When MoO3 (space group R-3) is calculated with r2SCAN, the enthalpy of formation is -2.0 eV/atom. In the lab, MoO3 (Pnma) shows a formation enthalpy of -745.3 kJ/mol, or -1.931 eV/atom (298 K, Kubaschewski thermochemical tables).
When Al11Co12P (space group C2/m) is calculated with r2SCAN, the average volume per atom is 11 Å^3/atom.
We ran r2SCAN on Zr2Be3O7 (space group P-421m) and found that its density is 4.84 g/cm³, its decomposition energy ΔEd (compound minus competing phases) is 111 meV per atom and its crystal binding energy relative to isolated atoms is 6.80 eV/atom.
We ran r²SCAN+rVV10 on the (-132) surface of Ti16N17 (space group P-1) and found that its γ_surf is 1.8 J/m2.
We ran r2SCAN on Tl2HfO3 (space group Pnma) and found that its average volume per atom is 18 Å^3/atom.
We ran r²SCANh on BaNb2O4 (space group Cmm2) and found that its calculated minimum direct band gap is 1.28 eV, its density is 6.47 g/cm³ and its decomposition energy ΔEd (compound minus competing phases) is 35 meV per atom.
When RuPdF6 (space group R-3) is calculated with r2SCAN, the average volume per atom is 13 Å^3/atom.
We ran r²SCAN+D4 on TaSc6Te7I7 (space group R32) and found that its enthalpy of formation is -1.2 eV/atom.
When C2N2Se (space group Cmce) is calculated with r²SCAN+rVV10, the total magnetic moment per atom is 0.0 μB/atom.
We ran r2SCAN on Sc6UC6 (space group P1) and found that its total magnetic moment per atom is 0.0 μB/atom.
When In2Zr3N2 (space group P-3m1) is calculated with r2SCAN, the density is 7.36 g/cm³, the crystal binding energy relative to isolated atoms is 5.71 eV/atom and the Fermi-level density of states is 0.494 per eV per atom.
When the (001) surface of Y8As9S7 (space group Pm) is calculated with r2SCAN (remark: on the AsS3 side of (001), O next to Y, H to S), the dissociative adsorption barrier of gas-phase H2O (r2SCAN) is 0.25 eV, the energy barrier for H2O dissociation from the molecularly adsorbed state (r²SCAN) is 1.02 eV, the r2SCAN TS energy for H2O dissociation relative to the gas-phase molecule and clean surface is 0.25 eV and the dissociative chemisorption energy of H2O with fragments on neighbouring sites at the r²SCAN level is 0.11 eV.
When MoTeO6 (space group P321) is calculated with r²SCAN+U, the enthalpy of formation is -1.4 eV/atom.
We ran r2SCAN on a (010)-oriented Zr3HfN surface (space group Pmn21) and found that its work function Φ is 3.5 eV.
We ran HSE06+D3 on SnCa5Te6 (space group P-3m1) and found that its calculated energy band gap is 1.6 eV.
When Pt7Y16Ge8 (space group Pm) is calculated with r2SCAN, the average volume per atom is 24 Å^3/atom.
When cubic Y2O3 (space group Ia-3) (no spin) is calculated with r2SCAN, the density is 5.02 g/cm³ and the crystal binding energy relative to isolated atoms is 7.22 eV/atom. When Y2O3 (Ia-3) is measured, the density is 5.01 g/cm³ (298 K). When Y2O3 (cubic, Ia-3) is measured, the cohesive energy is 7.27 eV per atom (atomization enthalpy at 298 K, thermochemical cycle).
We ran r2SCAN on a (001)-oriented MnB13C surface (space group Ima2) (remark: may be polar) and found that its γ_surf is 2.0 J/m2.
When V8O7 (space group Fm-3m) is calculated with r2SCAN, the average volume per atom is 10 Å^3/atom.
When a (110)-oriented AuPd3N surface (space group Pm-3m) is calculated with r2SCAN, the work function Φ is 4.7 eV.
When a (10-10)-oriented Pr3Si2 surface (space group R-3) is calculated with PBEsol, the γ_surf is 1.0 J/m2.
When SnZrNa2S4 (space group P2/c) is calculated with r²SCAN+rVV10, the enthalpy of formation is -1.4 eV/atom.
When NbYNa4O6 (space group C2) is calculated with PBEsol, the average volume per atom is 13 Å^3/atom.
We ran derived from HSE06, and from the study of doping limits (r²SCAN, against HSE06's band edges) on Al5Si18C20PN4 (space group Pm) and found that its Fermi energy range ΔEF between the two doping limits is -0.01 eV.
When ThMg2S4 (space group Pnma) is calculated with r2SCAN, the modulus of rigidity is 40 GPa and the elastic modulus is 102 GPa.
When LiAsN2 (space group I-42d) is calculated with r²SCAN+rVV10, the density is 4.24 g/cm³, the decomposition energy ΔEd (compound minus competing phases) is 13 meV per atom and the crystal binding energy relative to isolated atoms is 3.86 eV/atom.
We ran r²SCAN+rVV10 on Ta2Co3Te10 (space group C2/m) and found that its average volume per atom is 25 Å^3/atom.
When MoCoTeO6 (space group P21212) is calculated with r²SCAN+U+rVV10, the energy per unit area required to peel a layer from the bulk is 34.2 meV/Å².
We ran r²SCAN+U on spinel manganese gallium oxide and found that its bulk modulus B0 is 185 GPa.
When Fe3Ta2Si (space group P63/mmc) is calculated with r2SCAN, the calculated energy band gap is 0.0 eV.
We ran r2SCAN on tantalum disilicide (TaSi2) (space group I4/mmm) and found that its modulus of rigidity is 154 GPa and its elastic modulus is 364 GPa. As measured, TaSi2 (P6222) has a Young's modulus of 337 GPa (293 K). As measured, TaSi2 (P6422) has a shear modulus of 151 GPa (295 K, resonant ultrasound spectroscopy).
When In3AgZr5 (space group P63/mcm) is calculated with r2SCAN, the density is 7.64 g/cm³, the decomposition energy ΔEd (compound minus competing phases) is 30 meV per atom, the crystal binding energy relative to isolated atoms is 4.59 eV/atom and the Fermi-level density of states is 0.94 per eV per atom.